Simulation summary

Compound  Space group  Case  observed  Method  Remark  Result
Sn7Si  P3m1  V_{Si}[0], Si-rich environment, 32 atoms per supercell  -  PBE+D3  doubtful  formation enthalpy 0.5 eV
ZnGeN2  R3m  V_{Ge}[0], biaxially strained by -0.8% in the (0001) plane (ordered-cell indices), supercell of 28 atoms, chemical potentials of the pure elements  -  DFT (PBE)  doubtful: it includes the strain energy of another functional's geometry  formation enthalpy 4.1 eV
zinc-blende ZnSe  F-43m  In_{Zn}, 1 out of 16  -  DFT (PBEsol)  doubtful  net spin magnetisation per cell 0.923 μ_B
SnSi3  P-3m1  -  -  DFT (PBEsol)  -  a-axis lattice constant 4.016 angstrom; cell parameter along the c axis 13.34 angstrom
LuF3  P-3m1  (10-10) surface, 13.4 Å film  -  HSE06@PBE  -  ionization potential (IP) 11.2 eV
GeO2  C2/m  (001) facet, slab thickness = 6.4 Å  -  DFT (PBE)  -  surface formation energy 0.3 J m⁻²
HfPdSi  Pnma  (001) facet, slab thickness = 7.6 Å  -  PET-MAD-S 1.6 (machine-learned potential)  -  surface formation energy 2.5 J m⁻²
Heusler TiFe2Sn  Fm-3m  -  volume 13.96 Å³/atom (diffraction)  DFT (PBEsol)  -  atomic volume 13 Å3/atom
rock-salt TaC  -  (001) facet, slab thickness = 9.0 Å  -  DFT-LDA  -  density of states within about 0.2 eV of the Fermi energy 0.304 states/eV per atom
ZnSnSi2O7  C2  B_{Si}, 1 out of 6  -  DFT (PBEsol)  -  energy of substitution 3.9 eV
Ga4AlAs5  I-4  (100) facet, slab thickness = 18.0 Å  Al0.2Ga0.8As (alloy, F-43m): band gap 1.76 eV (film, low temperature, -400 mV bias, photocurrent onset)  HSE06@PBE  -  theoretical E_g (direct) 1.542 eV
TiW6  C2/m  (110) facet, slab thickness = 4.3 Å  -  DFT-LDA  -  work function Φ 4.3 eV
scheelite-type PbWO4  I41/a  (001) surface, 9.0 Å film  -  DFT (PBEsol)  -  average nearest-neighbor distance ⟨d_NN⟩ 1.913 angstrom; vertical distance between the film's topmost and bottommost nuclei 7.724 angstrom; closest atom–atom distance 1.756 angstrom
Bi2InSbTe6  -  two-dimensional structure  -  DFT (PBEsol)  -  a-axis lattice constant 4.282 angstrom; b 7.354 angstrom; thickness between the outermost atoms 7.389 angstrom
ScIn2Al3N6  Cm  -  -  PET-OMat-S (machine-learned potential)  -  atomic volume 13 Å3/atom
CdZn2Te3  P3m1  (11-20) surface, 8.9 Å film  -  DFT (PBE)  -  surface formation energy 0.2 J m⁻²